Computed values

beta-Ge3N4 (space group P63/m) (-0.5% biaxial strain in the (0001) plane) was studied in LAK, where its calculated VBM–CBM gap equals 2.68 eV.
4H-SnS2 was studied in PBE+D3(BJ), where its calculated VBM–CBM gap equals 1.08 eV. Experiment gives it a band gap of 2.22 eV (4-layer polytype, optical absorption).
Within GFN1-xTB (tight binding), Si5C4Ge (space group P3m1) (at 16 GPa) is found to have a calculated VBM–CBM gap of 0.00 eV.
Within DFT-LDA, an isolated sheet of Nb1 Se2 (in-plane strain: +1.5%, biaxial) is found to have a calculated VBM–CBM gap of 0.00 eV.
In1 N2 P1 (space group P3m1) (in the InBN2 lattice) was studied in rSCAN, where its calculated VBM–CBM gap equals 0.00 eV.
Ge1 Ti1 (space group P4/nmm) was studied in GGA-PBEsol, where its calculated VBM–CBM gap equals 0.00 eV.
ordered Ge0.75Sn0.25I2 (space group P3m1) was studied in r²SCAN, where its calculated VBM–CBM gap equals 1.86 eV.
Within HSE03, Al1 As1 Cl1 Cu1 (space group R3m) ((0001) biaxial strain, ε = +1.2%) is found to have a calculated VBM–CBM gap of 2.15 eV.
Within HSE06@PBE, MgSnP2 (space group I-42d) is found to have a calculated VBM–CBM gap of 1.90 eV.
O6 Pb1 Ru2 Sr1 (space group I-42m) (+2.4% biaxial (100) strain at constant perpendicular cell length) was studied in GGA-PBE, where its calculated VBM–CBM gap equals 0.00 eV.
C1 Hf1 N1 Ta1 (space group Pmm2) was studied in rVV10, where its calculated VBM–CBM gap equals 0.00 eV.
ordered SrZr0.5Ti0.5O3 (space group I4/m) (+1% [001] uniaxial strain) was studied in HSE03, where its calculated VBM–CBM gap equals 3.92 eV.